Simulation summary

rhombohedral Cd2Sc3InO8 (space group R-3m), -2.4% biaxial strain in the (0001) plane by SevenNet-0 (machine-learned potential) => volume 13 Å³ per atom
monoclinic CdIn2SiAsP3 (space group Cm) by HSE06 => volume 24 Å³ per atom
rhombohedral Pb5Se4Te (space group R-3m), at 2 GPa by HSE06 => volume 29 Å³ per atom
rhombohedral In3Al2N2P3 (space group R3m) by PBEsol => volume 19 Å³ per atom
monoclinic MgInAlSe2S2 (space group C2) by r2SCAN+D4 => volume 25 Å³ per atom
trigonal BaMg2SbBi (space group P3m1) by WC => volume 33 Å³ per atom
Ca2Zn2SiGe (space group C2/m) by HSEsol => volume 21 Å³ per atom
orthorhombic Ti2SnO6 (space group Ima2) by PBEsol (remark: doubtful: two programs disagree under PBEsol) => volume 19 Å³ per atom
hexagonal Ti4InC2P (space group P-6m2) by BLYP => volume 15 Å³ per atom
MgSiO3 post-perovskite (space group Cmcm), -2% uniaxial strain along [010] by r²SCAN => volume 8 Å³ per atom [expt.: unstrained MgSiO3 (Pbca): volume 10.43 Å³/atom (diffraction)]
rock-salt MgSe (space group Fm-3m) by PET-OMat-S (machine-learned potential) => volume 21 Å³ per atom
tetragonal CaZrPt2Al (space group I-4m2) by mBEEF => volume 21 Å³ per atom
cubic ScAuPb (space group F-43m) by r²SCAN => volume 24 Å³ per atom
CaY2O4 (space group Fd-3m) by HSE06 => volume 16 Å³ per atom
Ba2Ag (space group P-3m1) by PBEsol => volume 49 Å³ per atom
trigonal RbNaAg2Se2 (space group P-3m1) by PET-MAD-S 1.6 (machine-learned potential) => volume 26 Å³ per atom
orthorhombic Pd2Au (space group Immm) by BLYP => volume 17 Å³ per atom
SrCa5O6 (space group C2/m), -0.5% biaxial strain in the (001) plane by rigid-ion Morse (force field) => volume 14 Å³ per atom
tetragonal YNiAl2 (space group P4/mmm) by PBEsol => volume 17 Å³ per atom
1T-SnSe2 (space group P-3m1) by r2SCAN+rVV10 => volume 26 Å³ per atom [expt.: volume 25.64 Å³/atom (diffraction)]
IrAgCu2 (space group P4/mmm), at 10 GPa by r2SCAN+SOC => volume 13 Å³ per atom
WNb2 (space group P-1) by HISS => volume 17 Å³ per atom
cubic Sr3AlO (space group Pm-3m) by vdW-DF-C09 => volume 27 Å³ per atom
Bi4SOSe2Cl4 (space group Cm), +4.5% uniaxial strain along [001] by LDA => volume 26 Å³ per atom
HfGe2 (space group Fddd) by rev-vdW-DF2 => volume 18 Å³ per atom [expt.: HfGe2 (Cmcm): volume 18.03 Å³/atom (diffraction)]
monoclinic ZrO2 (space group C2/m) by r2SCAN+SOC => volume 15 Å³ per atom [expt.: ZrO2 (P21/c): volume 11.72 Å³/atom (diffraction)]
cubic MgHf3O4 (space group Pm-3m) by PBEsol => volume 11 Å³ per atom
orthorhombic Fr2CuAgTiS4 (space group C222), -1% uniaxial strain along [010] by PBEsol => volume 26 Å³ per atom
trigonal SrMg2N2 (space group P-3m1), +2% biaxial strain in the (0001) plane by r2SCAN0 => volume 15 Å³ per atom
A15 Nb3Ge (space group Pm-3n), -1.5% uniaxial strain along [110] by r²SCAN => volume 17 Å³ per atom [expt.: unstrained Nb3Ge (Pm-3n): volume 17.25 Å³/atom (diffraction)]
RuCo4Al5 (space group P4/mmm) by MACE-MPA-0 (machine-learned potential) => volume 12 Å³ per atom
Mg2SeTe (space group P3m1), -0.5% biaxial strain in the (0001) plane by BLYP+D3(BJ) => volume 29 Å³ per atom